Computed values

Task: estimate the HSE result for AgCd<sub>2</sub>AlSe<sub>4</sub> [Pmm2].
Answer: theoretical band gap 0.60 eV

Task: estimate the SCAN+rVV10 result for AuCuO [P21/m] (-0.5% biaxial strain in the (100) plane).
Answer: theoretical band gap 0.43 eV

Q: What does HSE06+D3 give for C<sub>2</sub>N<sub>2</sub>S<sub>3</sub> [Pnma] (at 8 GPa)?
A: The theoretical band gap is 3.23 eV.

Q: What does mTASK give for Bi<sub>4</sub>As<sub>2</sub>Te<sub>3</sub> [P-3m1]?
A: The theoretical band gap is 0.79 eV.

Q: What does HSE06+D3(BJ) give for CH<sub>7</sub>Ga<sub>3</sub>O [P-1] (under biaxial strain of -3.6% in the (010) plane)?
A: The theoretical band gap is 3.63 eV.

Q: What does r²SCAN give for tetragonal YC2 [I4/mmm] (+5.4% shear strain between [100] and [001])?
A: The theoretical band gap is 0.00 eV.
As measured, unstrained YC2 (I4/mmm) has a band gap of 0 eV (a metal, no gap).

Task: estimate the LAK result for Sr<sub>2</sub>FeCrSe<sub>6</sub> [Fm-3m].
Answer: theoretical band gap 0.00 eV

Q: What does HISS give for ZrPd<sub>5</sub>Ga [P4/mmm] (under uniaxial strain of +2% in the [001] direction, other dimensions fixed)?
A: The theoretical band gap is 0.00 eV.

Q: What does HSE give for WZrTiSe<sub>6</sub> [Cm]?
A: The theoretical band gap is 0.00 eV.

Task: estimate the optPBE-vdW result for Mn<sub>8</sub>Ga [I4/mmm].
Answer: theoretical band gap 0.00 eV

Task: estimate the rev-vdW-DF2 result for HfTa2Pt2S10 [C2/m].
Answer: theoretical band gap 0.00 eV

Task: estimate the HSE result for ordered Si<sub>0.5</sub>Ge<sub>0.5</sub> [P-4m2] ((100) plane strained biaxially by +1.5%, remaining dimensions unchanged).
Answer: theoretical band gap 0.99 eV
Experimentally, Si0.5Ge0.5 (alloy, amorphous) has an optical gap of 1.43 eV (film, hydrogenated a-Si,Ge:H, about 50 at.% Ge, magnetron sputtered, Tauc plot).